{"compound": "Sc(SH)S", "space_group": "Cmc21", "method": "HSE", "theoretical least direct gap [eV]": 2.77}
{"compound": "Mg₁₆Hf₇MoO₃₂", "space_group": "C2/m, #12", "method": "r²SCAN", "remark": "the magnetic order is undecided", "net moment [μB per atom]": 0.04}
{"compound": "NbMo₂O₆", "space_group": "P4₂/mnm, #136", "method": "r²SCAN", "volume [Å³ per atom]": 11.5}
{"compound": "Sr₃BiN (213̄0) surface", "space_group": "P6₃/mmc, #194", "method": "r²SCAN", "surface energy [J/m²]": 0.69}
{"compound": "Zn₂GeS₄", "space_group": "I4̄2m, #121", "method": "r²SCAN", "energy of the cheapest swap of two unlike atoms [eV]": 1.62}
{"compound": "As2TeSe2", "space_group": "P21/c", "method": "an optimally tuned hybrid (PBE-based)", "tuned share of exact exchange at short range [%]": 26.4, "spread of the Wannier function that it's tuned on [Å²]": 3.59}
{"compound": "Al₄₈TiGe₁₁O₉₆", "space_group": "C2/m, #12", "method": "r²SCAN", "density [g/cm³]": 3.95, "energy above competing phases [meV/atom]": 17, "cohesive energy [eV/atom]": 6.14}
{"compound": "Ti2Si", "space_group": "I4/mcm", "system": "(112) surface", "method": "r²SCAN", "work function [eV]": 3.67}
{"compound": "SrBiO₂Cl", "space_group": "Cmcm, #63", "method": "r2SCAN+rVV10", "density-of-states mass of the electrons [mₑ]": 1.27, "density-of-states mass of the holes [mₑ]": 6.91, "electrons' least distance to the next band, among the states near their edge [eV]": 0.55, "electron mass in the lightest direction [mₑ]": 0.45, "electron mass in the heaviest direction [mₑ]": 3.51, "distance from the electrons' edge to the other spin's [eV]": 0.00}
{"compound": "AgBi₅Nb₄O₁₈ (010) surface", "space_group": "Cm, #8", "method": "band alignment in G0W0 (on r2SCAN's bands)", "remark": "from the mean of two faces 1.7 eV apart", "ionisation energy by G0W0 [eV]": 6.60, "electron affinity by G0W0 at the most stable face [eV]": 3.00}
{"compound": "hexagonal ZnIn₂S₄", "space_group": "P3̄m1, #164", "method": "HSE06 with spin-orbit coupling", "excess of the least direct gap over the band gap by HSE06 with spin-orbit coupling [eV]": 0.02, "narrowing of HSE06's band gap by spin-orbit coupling [eV]": 0.00}
{"compound": "ZrTa₂B₄", "space_group": "Immm, #71", "method": "r²SCAN", "elongation of the equilibrium shape": 1.03, "flatness of the equilibrium shape": 1.039, "share of the equilibrium shape on its main form of face [%]": 34, "mean surface energy of the equilibrium shape [J/m²]": 3.27, "formation energy of a 5 nm particle [eV per atom]": -0.655, "sphericity of the equilibrium shape": 0.95}
{"compound": "AgBiO2", "space_group": "P21/m", "system": "elements: metals", "method": "r²SCAN", "energy of the cheapest swap of two unlike atoms [eV]": 1.91}
{"compound": "TiCo₆P₄", "space_group": "P6̄m2, #187", "method": "r²SCAN", "volume [Å³ per atom]": 11.1}
{"compound": "KZn(CO₃)F", "space_group": "P6̄c2, #188", "method": "an optimally tuned hybrid (PBE-based, with a spin-orbit correction)", "theoretical excess of the least direct gap over the band gap, by the optimally tuned hybrid [eV]": 0.00}
{"compound": "Sc₁₅HfW₁₆N₄₈", "space_group": "P1, #1", "method": "r²SCAN", "bulk modulus [GPa]": 195}
{"compound": "Zr2TiO6", "space_group": "P42/mnm", "method": "HSE", "theoretical band gap [eV]": 4.22}
{"compound": "Ti13O22", "space_group": "Cmce", "system": "(110) surface", "method": "r²SCAN", "surface energy [J/m²]": 1.17}
{"compound": "K₂Ba₃Br₈", "space_group": "C2, #5", "system": "NM calculation", "method": "r²SCAN", "density [g/cm³]": 3.94, "cohesive energy [eV/atom]": 3.75}
{"compound": "stannite Cu₂ZnSiS₄", "method": "DD-r2SCANH with spin-orbit coupling", "theoretical band gap [eV]": 2.78, "observed": "Cu2ZnSiS4 (orthorhombic, wurtzite-derived, Pmn21): band gap = 2.94 eV"}
{"compound": "rocksalt HfN", "method": "r2SCAN, Reuss's bound at 300 K", "Reuss bulk modulus at 300 K by r2SCAN [GPa]": 272.7, "observed": "bulk modulus = 260 GPa"}
{"compound": "HfTa₄Mo₅", "space_group": "R3̄m, #166", "method": "r²SCAN", "energy of formation [eV per atom]": -0.14}
{"compound": "DyNiZn", "space_group": "P-62m", "method": "r²SCAN", "density [g/cm³]": 9.14, "energy above competing phases [meV/atom]": 1, "states at Fermi level [per eV per atom]": 0.70}
{"compound": "BaPdGa₂Ge (112) surface", "space_group": "I4mm, #107", "method": "r²SCAN", "remark": "on the Ge side of (112), O next to Ba and Ge, H to Ge", "energy of H2O's fragments side by side in r2SCAN [eV]": -0.68}
{"compound": "zincblende CdSe", "method": "GGA-PBEsol", "volume [Å³ per atom]": 28.1, "observed": "CdSe (P63mc): volume = 28.05 Å³/atom (diffraction)"}
{"compound": "Sc₂Hf₃N₄ (101̄3) surface", "space_group": "P3̄m1, #164", "method": "the study of adsorption in HSE06 (starting from r2SCAN's structures)", "adsorption energy of H by HSE06 [eV]": -1.61}
{"compound": "Tb₂Pt₆Al", "space_group": "C2/m, #12", "method": "r2SCAN+rVV10", "volume [Å³ per atom]": 17.8}
{"compound": "C1b MnAuSn", "method": "r²SCAN", "density [g/cm³]": 9.62, "energy above competing phases [meV/atom]": -26, "cohesive energy [eV/atom]": 3.54, "states at Fermi level [per eV per atom]": 0.28}
{"compound": "K2Nb3F9", "space_group": "P-1", "method": "r²SCAN", "energy of formation [eV per atom]": -3.03}
{"compound": "AcH₂I", "space_group": "P3̄m1, #164", "system": "Se atom occupying an I lattice site (Se_I)", "method": "r2SCAN+rVV10, against HSE06's band edges", "defect's donor level, below the conduction-band bottom [eV]": 1.97, "defect's acceptor level, above the valence-band top [eV]": 1.54, "defect's deepest level, from the nearer band edge [eV]": 1.54}
{"compound": "ZrOsSi", "space_group": "Pnma", "system": "temperature: 1600", "method": "PET-MAD", "difference between the largest and the smallest expansion along the cell's axes, from 300 K to 1600 K, in dynamics under a universal potential [10⁻⁶/K]": 9.1}
{"compound": "Ce₂Si₂O₇", "space_group": "P2₁/c, #14", "method": "r²SCAN", "volume [Å³ per atom]": 14.1, "observed": "volume = 14.09 Å³/atom (298 K, diffraction)"}